r2SCAN+rVV10 run on Ta3W2Sb in Pmm2 finished: formation energy = 0.0 eV per atom
DFT (r2SCAN) run on ordered Hg0.5Cd0.5In in P4/mmm, (221)-oriented surface finished: specific surface energy = 0.3 J m⁻²
DFT (r2SCAN) run on gamma′-Fe4N in Pm-3m finished: magnetic moment per atom = 2.2 μB per atom; vs expt.: saturation moment per atom 1.8 μB (γ', 0 K)
DFT (r2SCAN) run on KBe2Bi2 in I4/mmm finished: density = 6.18 g cm⁻³, energy above the convex hull of competing phases = 180 meV/atom, cohesive energy of the solid = 2.63 eV per atom, total density of states (TDOS) at EF = 0.16 per eV per atom
Boltzmann equation in r2SCAN+U run on Mn3Ta2O8 in I41/a, temperature: 300 finished: mean relative phonon linewidth at 300 K (r2SCAN+U) = 25.0 %
r2SCAN+rVV10 run on Mg3Ga2Te4 in I41/amd finished: density = 4.22 g cm⁻³, energy above the convex hull of competing phases = 30 meV/atom, cohesive energy of the solid = 3.14 eV per atom
DFT (r2SCAN) run on Bi2Ti2O7 in P41212 finished: formation energy = -2.4 eV per atom
hybrid DFT (HSE06) run on Cu4Si5S8 in I-4m2 finished: average volume per atom = 25 Å³/atom
DFT (r2SCAN) run on Y2HfGeTe6 in C2/m finished: electronic contribution to the dielectric constant = 11.79
DFT (r2SCAN) run on Mn3FeTe4 in P-3m1 finished: density = 6.39 g cm⁻³, cohesive energy of the solid = 3.31 eV per atom
DFT (r2SCAN) run on CaTe in P63/mmc finished: average volume per atom = 33 Å³/atom; vs expt.: CaTe (Fm-3m): volume 31.93 Å³/atom (diffraction)
DFT-PBEsol run on Zr2CTe in R-3m finished: density = 7.49 g cm⁻³, energy above the convex hull of competing phases = 77 meV/atom, total density of states (TDOS) at EF = 0.30 per eV per atom